Within RPBE, rutile VO2 (0 0 1) (P42/mnm) (4.3-Å-thick slab) is found to have a surface energy per unit area of 1.3 J/m2.
Within DFT-LDA, rhombohedral SnSb2Se2Te2 (R3m) is found to have an average volume per atom of 28 Å^3/atom.
L12 AgAu3 (Pm-3m) was studied in DFT (PBE), where its D_calc equals 16.09 g/cm3, its mean nearest-neighbour distance equals 2.943 Å, its lattice parameter a equals 4.163 Å, its average bond length from Au to its 12 closest atoms equals 2.943 Å and its average bond length from Ag to its 12 closest atoms equals 2.943 Å.
Within DFT (PBEsol), monoclinic ordered Sc0.6In0.4N (C2/m) is found to have an average volume per atom of 12 Å^3/atom.
Within DFT (r2SCAN), the (10-10) surface of SiGe (P63mc) (6.8 Å film, hydrogen-capped) is found to have an ionisation energy of 4.7 eV.
Within DFT (PBEsol), As substituting for Te (As_Te) in cubic K3SbTe4 (I-43m) (1 of 16 replaced) is found to have a ΔE_sub of 1.6 eV.
Within DFT (PBE), the (010) surface of PtNiSi2 (Pmn21) (10.8 Å film) is found to have a surface energy per unit area of 1.7 J/m2.
A sheet of In2Sb6Se6Te5S was studied in rev-vdW-DF2, where its electron affinity (EA) equals 4.9 eV.
Within DFT (PBEsol), monoclinic HfSnS4 (Pc) is found to have a shortest nearest-neighbor distance of 2.508 Å.
trigonal ordered Mg0.5Zn0.5O (11-20) (P3m1) (4.9-Å-thick slab) was studied in DFT (PBEsol), where its ionisation energy equals 5.7 eV.
Within DFT (PBEsol), orthorhombic CoNiB2 (1 1 0) (Amm2) (5.2-Å-thick slab) is found to have a mean nearest-neighbour distance of 1.920 Å, a vertical distance between the film's topmost and bottommost nuclei of 4.028 Å and a shortest nearest-neighbor distance of 1.782 Å.
Within DFT-LDA, hexagonal NbWMo2Te8 (P-6m2) (remark: doubtful: it includes the strain energy of another functional's geometry) is found to have an energy relative to the composition-weighted average of WMoTe4 and NbMoTe4 in their P-6m2 forms of 2.519 meV/atom.
Within DFT (PBE), rock-salt RbF (0 0 1) (17.2-Å-thick slab) is found to have an ionisation energy of 5.7 eV.
Within DFT (PBE), cubic ordered AlAs0.25P0.75 (P-43m) is found to have a formation energy of -0.6 eV/atom.
Within DFT (PBE), Ti substituting for Zr (Ti_Zr) in C15 ZrMo2 (Fd-3m) (1 of 8 replaced) is found to have a ΔE_sub of 0.5 eV.
The (11-20) surface of GaAlSb2 (R3m) (11.0 Å film) was studied in DFT (r2SCAN), where its ionisation energy equals 4.9 eV.
rock-salt PbTe (0 0 1) (Fm-3m) (16.1-Å-thick slab) was studied in HSE06@PBE, where its electron affinity (EA) equals 3.6 eV. Measurements on PbTe (Fm-3m) find an electron affinity of 4.7 eV.
Within rSCAN, a neutral Zr monovacancy (V_Zr) (8-fold site) in orthorhombic Zr4Al3 (Cmmm) (cell size N_atoms = 28) is found to have a DOS within ~0.4 eV of EF of 0.641 states/eV per atom.
Within DFT (r2SCAN), a sheet of VSe2 (P-3m1) (4 layers) (remark: not the ground state; doubtful) is found to have a work function of 5.1 eV. As measured, VSe2 (P-3m1) has a work function of 5 eV (film, 1 layer, 300 K, synchrotron photoemission).
A neutral H interstitial in SrZn2Sb2 (P-3m1) (30-atom cell) was studied in DFT (PBEsol), where its DOS within ~0.4 eV of EF equals 0.115 states/eV per atom.
Within DFT (PBE), rhombohedral Ga2PBi (11-20) (R3m) (4.2-Å-thick slab) is found to have a calculated lowest direct bandgap of 1.454 eV.
Within DFT (r2SCAN), a neutral H interstitial (H_i) in cubic Ti (Fm-3m) (cell size N_atoms = 36) is found to have a DOS within ~0.4 eV of EF of 1.503 states/eV per atom.
Within DFT (r2SCAN), orthorhombic TiTa2Al9 (Fmmm) is found to have an average volume per atom of 16 Å^3/atom.
orthorhombic AlSc2N3 (0 0 1) (Immm) (9.2-Å-thick slab) was studied in DFT (PBE), where its ionisation energy equals 3.3 eV.